Simulation summary

With BEEF-vdW, we obtain for Cu3AsS4 (P-43m) ((111) biaxial strain, ε = -2%) a cell volume per atom of 18.8 Å3/atom. Measurements on unstrained Cu3AsS4 (Pmn21) find a volume of 18.46 Å³/atom (diffraction). Calculations on InGa5Al2As8 (C2) (at 4.5 GPa) with DFT-PBEsol yield a cell volume per atom of 22.0 Å3/atom.